Simulation summary

formula & space group & case & functional & remark & result & expt. \\
\hline
h-BN & P63/mmc & +0.75% uniaxial strain along [1-100] & r²SCAN+rVV10 & without LO-TO splitting & top zone-centre optical mode 1360 cm-1 & unstrained BN (hexagonal, AA' stacking, P63/mmc): highest zone-centre phonon 1366 cm⁻¹ (Raman spectroscopy) \\
SrLaO$_4$ & Cm, monoclinic & - & HSEsol & - & atomic volume 16.0 Å³/atom & - \\
montroydite (mercury oxide) & Pnma, orthorhombic & (001) plane strained biaxially by +2% & HISS & - & computed band gap 3.23 eV & unstrained HgO (montroydite, Pnma): band gap 1.9 eV \\
Ag$_2$CuIn & Pmm2, orthorhombic & - & MACE-MPA-0 (machine-learned potential) & doubtful: it relaxed to a cell whose proportions differ from the given one's by over 8% & compression modulus 80 GPa & - \\
Hf2SnTe3H6 & Cm & - & GGA-PBEsol & - & crystal density 8.333 g cm⁻³; mean nearest-neighbor separation 2.154 angstrom; unit-cell edge length a 6.236 angstrom; b 10.80 angstrom; length of lattice vector c 5.497 angstrom; lattice angle β of the conventional cell 111.5 ° & - \\
Ag$_4$TiTeS$_3$ & Cm, monoclinic & - & TASK & - & computed band gap 1.70 eV & - \\
Ca$_4$PBiCl$_2$ & P2/m, monoclinic & - & GGA-PBEsol & - & atomic volume 27.3 Å³/atom & - \\
indium sesquioxide & C2/m, monoclinic & - & GGA-PBEsol & - & lowest optical-branch frequency at the BZ center (negative for an imaginary mode) 63.60 cm-1 & - \\
MgRh$_2$NiC & P4/mmm, tetragonal & - & MS1 & - & computed band gap 0.00 eV & - \\
V$_8$CrW$_3$ & C2/m, monoclinic & - & HSE12s & - & atomic volume 13.6 Å³/atom & - \\
LaY$_2$TiO & P4/mmm, tetragonal & in the unit cell of LaY$_2$ZrO & r²SCAN & - & mean nearest-neighbor separation 2.621 angstrom; average Ti-site bond length (12 nearest neighbors) 3.487 angstrom & - \\
Y2Cu2Ga & Cmmm & - & DFT-LDA & - & electronic DOS in a window of about ±0.2 eV centered on the Fermi energy 0.737 states/eV per atom & - \\